Calculated properties

1. orthorhombic ordered TiGa₀.₅Al₀.₅ in #47: DFT (PBE) bulk elastic modulus 116 GPa
2. tetragonal Zr₃GeO₈ in #121, V_O× (4-fold site), 24-atom supercell, elemental reference states: SevenNet-l3i5+D3(BJ) (machine-learned potential) ΔE_f 3.9 eV
3. Li4Cd2SiGeO8 in Pm: DFT-LDA ΔE_f -2.3 eV per atom
4. orthorhombic ordered W₀.₅Mo₀.₅Te₂ in #51: rev-vdW-DF2 atomic volume 27 Å³/atom
5. tetragonal ZnMn₂S₄ in #141: DFT (PBEsol) density of states N(E) averaged over approximately E_F ± 0.4 eV 0.566 states/eV per atom, spin polarisation of the electronic states near the Fermi level -74.66 %, highest spin moment of any atom 1.924 μ_B
6. orthorhombic NiGe in Pnma, (100) surface, 8.1 Å film: DFT (PBE) electron work function 4.6 eV
7. SiC in P3m1: SCAN computed largest E_g near the Fermi energy 2.106 eV, computed occupied-unoccupied gap 2.106 eV; vs observed: SiC (6-layer polytype, P63mc): band gap = 3.02 eV (optical)
8. orthorhombic ordered W₀.₅Mo₀.₅O₃ in #26: rVV10 computed energy gap 1.5 eV
9. Si-I, (110) face, 9.6 Å film with H-terminated surfaces: DFT (PBE) IP 4.7 eV
10. monoclinic ordered Hf₀.₅Ti₀.₅Se₂ in #12, 2D slab, 3 ML: r²SCAN+D3(BJ) electron affinity (EA) 5.5 eV
11. orthorhombic HfNbTi₂O₈ in #35, V_Ti× (site 2 of 2), 24-site supercell: DFT (PBEsol) average outward displacement of the defect's nearest neighbors 0.171 Å, largest host-atom relaxation distance 0.270 Å
12. Sr3SnHf2O9 in Cmmm: DFT (PBEsol) average electron effective mass 0.41 m₀
13. cubic MnZn in #221: DFT (PBEsol) unit-cell edge length a 2.941 Å, density ρ 7.852 g/cm^3, mean nearest-neighbor separation 2.547 Å, minimum distance between any two atoms 2.547 Å; vs observed: a = 3.07 Å (diffraction)
14. alpha-Nb₂C in #62: DFT (PBEsol) ΔE_f -0.6 eV per atom; vs observed: Nb2C (β): formation enthalpy = -195 kJ/mol (298.15 K)
15. InGaAlAs3 in Imm2, (010) surface, 6.2 Å film: HSE06@PBE computed energy gap 0.8 eV
16. cubic CoNi₃Si₈ in #221: GFN1-xTB (tight binding) atomic volume 15 Å³/atom
17. orthorhombic ordered Ga₀.₂In₀.₈Sb in #44: PET-OMAD-S (machine-learned potential) bulk elastic modulus 41 GPa
18. orthorhombic CuSe₂ in #58, (010) face, 15.6-Å-thick slab: DFT (PBEsol) electron work function 5.1 eV
19. monoclinic TiTaSi₄ in #12, (110) face, 6.8-Å-thick slab: DFT (PBEsol) E_surf 2.0 J/m²
20. WTe2, Sc substituting for W in a sheet, 1 in 12: r²SCAN+rVV10 (remark: doubtful: it includes the strain energy of another functional's geometry) substitution energy E_sub -1.4 eV
21. cubic BaCl2 in Fm-3m, (110) surface, 10.3 Å film: DFT (PBE) computed energy gap 4.8 eV
22. trigonal ordered Sc₀.₅In₀.₅N in #156, V_In×, referenced to the elemental phases, 36 atoms per supercell, biaxial ε_∥ = -2% in (0001): DFT (PBEsol) ΔE_f 6.7 eV
23. Zr4MnAl7 in Amm2: DFT (r2SCAN) density of states N(E) averaged over approximately E_F ± 0.4 eV 0.558 states/eV per atom, spin polarisation of the electronic states near the Fermi level 3.44 %, highest spin moment of any atom 3.345 μ_B
24. trigonal Pd₃PtTe₄ in #164, (101̄0) face, 7.2-Å-thick slab: DFT (PBEsol) density of states N(E) averaged over approximately E_F ± 0.2 eV 0.488 states/eV per atom